1. RuIr3 (I4/mmm): PET-MAD-S 1.6 (machine-learned potential) formation energy -0.02 eV per atom
2. AlScCO (No. 186): r²SCAN volume 11.6 Å³ per atom; vs experiment: AlScCO (R-3m): volume = 11.55 Å³/atom (293 K, diffraction)
3. NaK₂SbO₄ (No. 82): MGGAC electron effective mass 0.52 electron masses
4. HgCuAgGeSe₄ (No. 82), (100) in-plane biaxial strain of +1%, no out-of-plane cell relaxation: PET-MAD-S 1.6+D3(BJ) (machine-learned potential) (remark: without LO-TO splitting) highest zone-center phonon 247 cm⁻¹
5. Na₃PSe₄ (No. 31), constrained to the Ag₃PSe₄ lattice: GW (G₀W₀@r²SCAN) calculated band gap 3.06 eV
6. Ca₅SrO₆ (No. 12): HSE12+SOC (remark: doubtful) electron effective mass 0.53 electron masses
7. In₄NP₃ (No. 160): GFN1-xTB (tight binding) volume 24.4 Å³ per atom
8. GaInMg₂Li₂O₆ (No. 5): HSE06 calculated smallest direct gap 4.954 eV
9. Mg2Zn3S4Se (I-4m2): PBE0 (remark: without LO-TO splitting) highest zone-center phonon 400 cm⁻¹
10. NbScO₄ (No. 15): PBEsol bulk modulus 163 GPa
11. Rh2O3(II)-type Ga₂O₃, -0.5% (010) biaxial strain: r²SCAN energy relative to the unstrained cell 0.644 meV/atom, mean in-plane stress, positive in tension -2.220 GPa
12. BeSnPAs (I212121): r²SCAN lattice constant a 5.508 Å, lattice constant b 5.511 Å, lattice constant c 11.09 Å, density 4.609 g/cm³, mean distance to the nearest neighbour 2.305 Å
13. BiInO₄ (No. 65), (001) in-plane biaxial strain of +1.5%, no out-of-plane cell relaxation: r²SCAN lowest optical phonon at the zone centre (negative if imaginary) 97.46 cm⁻¹
14. TiAg2 (P6/mmm): HISS density of states within about 0.4 eV of the Fermi level 0.609 states/eV per atom, highest zone-centre vibration of the computed cell 215.1 cm⁻¹
15. AuCuGa2O4 (P-6m2), at 4 GPa: HSE06 calculated smallest direct gap 2.784 eV
16. GaIn₂Ni₃Co₃Hf₃ (No. 44): WC magnetic moment 0.05 μB per atom